LDA run on IrInF₆ (R-3, no. 148) finished: elastic stiffness constant C33 = 93.60 GPa, elastic stiffness constant C44 = 43.22 GPa, Poisson's ratio (Hill) = 0.345, isotropic aggregate V_P = 3.741 km/s, v_t (polycrystal) = 1.818 km/s, Debye temperature from elastic constants = 264.4 K
HSE06 run on TaCo4Au (F-43m) (remark: doubtful) finished: mean atomic volume = 13.6 Å^3/atom
HSE06+D3 run on C₆H₃I₂NSe₃ (P-1, no. 2), under uniaxial strain of +1.5% in the [010] direction finished: calculated band gap E_g = 0.99 eV
r²SCAN+SOC run on Au₅Si₃ (P4/mmm, no. 123) finished: density of states within about 0.2 eV of the Fermi energy = 0.286 states/eV per atom
rev-vdW-DF2 run on In3Se4 (R-3m) finished: density of states within about 0.2 eV of the Fermi energy = 0.175 states/eV per atom
HSE06+D3 run on C₄H₅ClN₂O₄ (P2₁/c, no. 14), at p = 6 GPa finished: calculated band gap E_g = 4.84 eV
LDA run on Cd4Sn3S7 (Imm2) finished: calculated band gap E_g = 0.00 eV
PET-MAD-S 1.6+D3(BJ) (machine-learned potential) run on C₅H₄N₂Se₂ (P2₁/m, no. 11), (010) in-plane biaxial strain of +1% finished: mean atomic volume = 12.1 Å^3/atom
optB88-vdW run on Mn₅VTa₄ (P4/mmm, no. 123) finished: density of states within about 0.2 eV of the Fermi energy = 0.297 states/eV per atom
MACE-MPA-0 (machine-learned potential) run on In₄PtNi₃Sr₄ (Pm, no. 6) finished: ΔH_f = -0.39 eV per atom
HSE06 run on ordered Zn₀.₅Hg₀.₅Se₀.₂₅Te₀.₇₅ (Cm, no. 8) finished: calculated band gap E_g = 0.34 eV
HSE06 run on LaGaO3 (Pm-3m) finished: ΔH_f = -2.80 eV per atom
LDA run on ordered La₃MnIn₀.₅Ga₀.₅S₇ (P3, no. 143), ferromagnetic order finished: magnetic moment = 0.42 μB/atom
PET-OMat-S (machine-learned potential) run on Na₃PTe₄ (Pmn2₁, no. 31) finished: B_0 = 17 GPa
rev-vdW-DF2 run on ordered VPtSe₂.₅Te₁.₅ (P3m1, no. 156) finished: density of states within about 0.4 eV of the Fermi energy = 0.610 states/eV per atom, spin polarisation of the electronic states near the Fermi level = 64.89 %, largest single-site spin moment (m_max) = 1.577 μB
PET-OMat-S (machine-learned potential) run on PtCo₂Ti₃Si₃ (Cm, no. 8) finished: B_0 = 146 GPa
HSE06 run on Sr2Cu2MgO2Se2 (I4/mmm) finished: cell length a = 4.068 Å, lattice constant c = 18.40 Å, density ρ = 5.634 g/cc, mean nearest-neighbour distance = 2.376 Å, shortest Mg–neighbor distance in the first coordination shell = 2.034 Å, longest Mg–X distance (X = first-shell neighbor) = 2.034 Å
PET-OMat-S (machine-learned potential) run on Al₃PtTi₂ (Cmmm, no. 65) finished: B_0 = 128 GPa
r2SCAN run on Mo₆PbC₃Ge₄ (R3m, no. 160) finished: density ρ = 8.466 g/cc, mean nearest-neighbour distance = 2.304 Å, cell length a = 3.018 Å, lattice constant c = 82.75 Å, d_avg (Mo site to first-shell neighbours) = 2.432 Å
HSE06 run on ZnAg₄Sr (P-6m2, no. 187) finished: B_0 = 59 GPa
MS-B86bl run on PbScIO₆ (P312, no. 149) finished: calculated min. direct gap = 2.106 eV
DD-PBE0 run on RhSrBaH₅ (Imm2, no. 44), +2.4% uniaxial deformation along [100], cell otherwise fixed finished: calculated min. direct gap = 1.181 eV
HSE06 run on GdVO₄ (gadolinium orthovanadate) (P2/c, no. 13), with the lattice vectors of GdTaO₄ finished: magnetic moment = 1.17 μB/atom
optPBE-vdW run on C₄HN₅ (P2₁/c, no. 14) finished: directionally averaged hole effective mass (harmonic mean) = 5.709 mₑ
rVV10 run on C₁₄H₁₂N₂O₄ (P-1, no. 2) finished: mean atomic volume = 9.2 Å^3/atom [measured: volume = 9.71 Å³/atom (173 K, diffraction)]
r2SCAN run on Al₄CuCo₂Mo (R-3m, no. 166) finished: density of states within about 0.2 eV of the Fermi energy = 0.666 states/eV per atom
HSE06 run on AuO (P2₁/c, no. 14) finished: calculated band gap E_g = 0.93 eV
r²SCAN+D3(BJ) run on SrAt₂ (strontium astatide) (P-3m1, no. 164) finished: B_0 = 11 GPa
r2SCAN run on InCu₂TlCl₆ (R-3, no. 148), under uniaxial strain of -0.75% in the [11-20] direction finished: calculated band gap E_g = 1.54 eV
LAK run on LiAlSiGeO6 (P2), +1% biaxial strain in the (010) plane, other dimensions held finished: directionally averaged hole effective mass (harmonic mean) = 2.500 mₑ, strain-induced change in total energy = 1.988 meV/atom, average in-plane normal stress (+ tensile, − compressive) = 2.721 GPa
PBEsol run on ordered SrCd₀.₅Zn₀.₅OS (P3m1, no. 156) finished: elastic stiffness constant C13 = 47.12 GPa, elastic stiffness constant C33 = 88.37 GPa, elastic stiffness constant C44 = 30.02 GPa, Poisson's ratio (Hill) = 0.311, isotropic aggregate V_P = 4.731 km/s, v_t (polycrystal) = 2.478 km/s
HSE06+D3(BJ) run on C₂₆H₁₀F₄S₄ (P2₁/c, no. 14), at p = 1.5 GPa finished: lowest ω_opt(Γ) (< 0 if imaginary) = 24.01 cm^-1